Calculated properties

DFT-r2SCAN predicts that FeIr (P4/nmm) has a V/N of 13.2 Å^3/atom.
DFT-r2SCAN predicts that Nb2MoO6 (Pbcn) has a mass per unit volume of 6.11 g/cm^3 and an energy relative to competing phases of 23 meV per atom.
r²SCAN+rVV10 gives Ga(CO3)F (C222_1) a V/N of 9.5 Å^3/atom.
DFT-HSE06 gives beta-lithium orthophosphate a calculated E_gap of 8.01 eV. In the lab, Li3PO4 (Pnma) shows an optical gap of 8.16 eV (single crystal, 293 K, optical absorption edge at K = 100 cm-1).
DFT-r2SCAN gives the (0 1 1) surface of Ni3Pt4 (Immm) an E_vac − EF of 5.09 eV.
DFT-HSE06 gives AcThPO2 (P3m1) a calculated E_gap of 2.17 eV.
r²SCAN+U predicts that ZnNiZrO4 (P4_122) has a V/N of 11.6 Å^3/atom.
r²SCANh gives copper monoxide (Cccm) a max. atomic moment of 0.65 μ_B, a magnetization of 0.00 T and an energy of the lowest non-ferromagnetic order relative to the ferromagnetic state of -49 meV per magnetic atom. Experimentally, CuO (C2/c) has an ordered moment of 0.65 μB (for Cu).
DFT-r2SCAN gives the (1 0 1) surface of Cr6Co3NiSi2C2 (Pmm2) a surface energy σ of 2.23 J m⁻².
r²SCAN+rVV10 predicts that NbCo3P2 (Pm) has a magnetic moment of 0.39 Bohr magnetons per atom.
DFT-r2SCAN gives SrCd2O3 (Immm) a mass per unit volume of 6.99 g/cm^3, an energy relative to competing phases of 12 meV per atom and a cohesive energy of the solid of 3.90 eV atom⁻¹.
DFT-r2SCAN predicts that ZrB3 (P63/mmc) has a V/N of 11.1 Å^3/atom.
DFT-r2SCAN gives LiFe2AlSi2 (P4mm) a V/N of 13.6 Å^3/atom.
DFT-r2SCAN gives B2O3 (Cc) a formation enthalpy of -2.51 eV atom⁻¹. As measured, B2O3 (hexagonal, P3121) has a formation enthalpy of -1272.8 kJ/mol (298 K).
r²SCAN+U predicts that MnScF6 (C2/c) has a max. atomic moment of 3.34 μ_B, a magnetization of 0.43 T and an energy of the lowest non-ferromagnetic order relative to the ferromagnetic state of 4 meV per magnetic atom.
r²SCAN+U gives MgTi3O4 (R-3) a max. atomic moment of 0.80 μ_B, a magnetization of 0.00 T and an energy of the lowest non-ferromagnetic order relative to the ferromagnetic state of -98 meV per magnetic atom.
DFT-r2SCAN gives the (2 2 1) surface of Sc3Pt4In (Pmma) a surface energy σ of 1.18 J m⁻².
DFT-r2SCAN gives Nb2Se3 (P2_1/m) a modulus of rigidity (G) of 44 GPa and a tensile modulus of 109 GPa.
r²SCAN+U gives BaCr2RuO6 (Cmcm) a V/N of 14.2 Å^3/atom.
DFT-r2SCAN gives CaPt3P2F2 (P6_3/mmc) a formation enthalpy of -1.60 eV atom⁻¹.
DFT-r2SCAN gives Sr2Mn2P2NH (Cmcm) an E(lowest collinear) − E(spin spiral) of 15.2 meV per magnetic atom, a spin-spiral twist rate q of 340 ° per nm, a spin-spiral wavelength λ of 11 Å and a deviation from collinearity of the nearest mutually rotated spins in the spin spiral of 32 degrees.
a learned potential, on a structure that the potential relaxed and DFT didn't gives BeAlBC4 (Pnma) a MLIP-relaxed volume (no DFT relaxation) of 9.22 Å^3/atom, a MLFF formation energy E_form of the MLFF-optimised structure without DFT re-optimisation of 0.333 eV atom⁻¹ and a ΔE_MLIP vs. competing phases (MLIP-relaxed, not DFT-relaxed) of 508 meV per atom.
DFT-r2SCAN predicts that Cs2ZnSi (Cmcm) has a formation enthalpy of -0.08 eV atom⁻¹.
DFT-r2SCAN predicts that barium monogermanide (Cmcm) (treated as non-magnetic) has a V/N of 33.1 Å^3/atom. In experiments on BaGe (Cmcm), the volume is 32.45 Å³/atom (diffraction).